Computed values

Ag₄CuNiSn₂ intermetallic (Pm, no. 6), -1.2% biaxial strain parallel to (010)
functional: PET-OMat-S (machine-learned potential)
elastic strain energy: 1.360 meV per atom
⟨σ_∥⟩ (tension positive): -1.043 GPa

gallium bismuth oxide GaBiO₄ (P3₁21, no. 152)
functional: DFT-PBE
remark: doubtful
m_h* (harmonic average over directions): 5.138 m_0

GaN (P63/mmc)
functional: GFN1-xTB (tight binding)
volume: 11 Å³ per atom
experimental value: GaN (P63mc): volume = 11.52 Å³/atom (diffraction)

CoPtCu₆ intermetallic (P-6m2, no. 187)
functional: PET-OMat-S (machine-learned potential)
G_Hill: 49.30 GPa
VRH Young's modulus: 133.5 GPa
stiffness matrix element C11: 227.1 GPa
stiffness matrix element C12: 133.2 GPa
stiffness matrix element C13: 100.0 GPa
stiffness matrix element C33: 254.4 GPa

Si₃GeN₄SeO (P1, no. 1), P1-ordered, unlike-pair fraction 46%
functional: MACE-MPA-0 (machine-learned potential)
volume: 14 Å³ per atom

Si₂GeSn (R3m, no. 160)
functional: DFT-PBEsol
volume: 24 Å³ per atom

Fe3GeS4O (P-6m2)
functional: SCAN
magnetic moment: 1.3 μB per atom

ilmenite-type manganese metastannate (R-3, no. 148), under biaxial strain of -2.25% in the (0001) plane, other dimensions fixed
functional: DFT-r2SCAN
magnetic moment: 0.0 μB per atom

NiHgPb4 (I422)
functional: SevenNet-0 (machine-learned potential)
formation enthalpy: 0.1 eV per atom

WRu intermetallic (R-3m, no. 166)
functional: DFT-r2SCAN
theoretical E_g: 0.0 eV
experimental value: WRu (phase not stated): band gap = 0 eV (a metal, no gap)

Fe3Si (Fm-3m)
functional: RPBE
density of electronic states g(E) within roughly 0.2 eV on either side of the Fermi level: 0.756 states/eV per atom
average v_F: 2.868 10⁵ m/s
DOS spin polarization near E_F: -17.15 %
largest atomic spin magnetic moment: 2.568 Bohr magnetons
experimental value: ordered moment = 2.2 μB (for Fe)

zinc-blende CdSe (F-43m)
functional: DFT-r2SCAN
mass per unit volume: 5.529 g/cm^3
mean NN distance: 2.653 Å
a: 6.126 Å
average nearest-neighbor distance at the 4-coordinate Se site: 2.653 Å
experimental value: density = 5.57 g/cm³ (sphalerite), a = 6.05 Å (β (cubic))

gallium scandium aluminum nitride Ga₃ScAl₂N₆ (P31m, no. 157), +1% biaxial strain parallel to (0001)
functional: PET-OMat-S (machine-learned potential)
volume: 12 Å³ per atom

TiCoPdSn intermetallic (F-43m, no. 216), at 15 GPa
functional: DFT-PBEsol
theoretical E_g: 0.0 eV

BaNbMnBi₂ intermetallic (I-4m2, no. 119)
functional: SevenNet-0 (machine-learned potential)
G_Hill: 11.04 GPa
VRH Young's modulus: 30.76 GPa
stiffness matrix element C11: 53.52 GPa
stiffness matrix element C12: 39.35 GPa
stiffness matrix element C13: 45.40 GPa
stiffness matrix element C33: 73.36 GPa

Sn₂GeSiO₈ (P2/m, no. 10), -3% biaxial strain parallel to (001)
functional: r2SCAN+D3(BJ)
elastic strain energy: 20.54 meV per atom
⟨σ_∥⟩ (tension positive): -10.76 GPa

cubic perovskite lanthanum aluminate, ε_[110] = +1.5%, uniaxial
functional: DFT-PBE
remark: doubtful
m_h* (harmonic average over directions): 0.922 m_0

MgZnBr4 (Cmmm)
functional: SevenNet-l3i5 (machine-learned potential)
remark: doubtful: the cell is unstable against strain in DFT
G_Hill: 9.87 GPa
VRH Young's modulus: 25.82 GPa

yttrium hafnium titanium oxide Y₂HfTiO₇ (Cm, no. 8), at 2.5 GPa
functional: optB88-vdW
theoretical E_g: 2.8 eV

indium gallium nitride In₅GaN₆ (Cm, no. 8)
functional: DFT-PBE
volume: 16 Å³ per atom

Sn₂SSe, nanosheet
functional: DFT-PBE
ionization potential (IP): 4.5 eV

Li₁₆Nb₂N₈O (R-3, no. 148), +0.75% biaxial strain parallel to (11-20)
functional: DFT-PBE
a: 6.003 Å
c: 25.65 Å
mass per unit volume: 2.660 g/cm^3
mean NN distance: 2.015 Å
minimum first-shell distance around O: 1.976 Å
distance from O to its farthest first-shell neighbor: 2.057 Å
experimental value: unstrained Li16Nb2N8O (R-3): a = 5.984 Å (single crystal, single-crystal diffraction)

ScNiO3 (P4mm), at 3 GPa
functional: DFT-PBE
density of electronic states g(E) within roughly 0.2 eV on either side of the Fermi level: 0.281 states/eV per atom

Li9Ge4 (P63/mmc)
functional: PET-OMAD-S (machine-learned potential)
incompressibility: 35 GPa

LiRhAl₂ intermetallic (Fm-3m, no. 225)
functional: PET-OMat-S (machine-learned potential)
formation enthalpy: -0.7 eV per atom

delta1-molybdenum mononitride
functional: PBE+D3(BJ)
density of electronic states g(E) within roughly 0.2 eV on either side of the Fermi level: 0.544 states/eV per atom
average v_F: 6.293 10⁵ m/s
relative energy E_rel (reference: P63mc structure): 101.4 meV per atom

BiSbSe3 (Cm)
functional: PBE+D3(BJ)
remark: doubtful: the gap is so narrow that the bands may be inverted
m_h* (harmonic average over directions): 0.377 m_0

titanium vanadium oxide Ti₅VO₁₀ (Amm2, no. 38), +1% biaxial strain parallel to (001)
functional: CHGNet 0.3.0 (machine-learned potential)
volume: 12 Å³ per atom

L10 iron palladium, spin-paired calculation
functional: SCAN
density of electronic states g(E) within roughly 0.4 eV on either side of the Fermi level: 1.956 states/eV per atom

InSi2TaO8 (I-4m2)
functional: DFT-PBE
m_h* (harmonic average over directions): 2.622 m_0

hafnium titanium tungsten silicide HfTiWSi₆ (P2, no. 3)
functional: optB88-vdW
formation enthalpy: -0.3 eV per atom

Ga₂AsP (Cm, no. 8)
functional: GFN1-xTB (tight binding)
volume: 23 Å³ per atom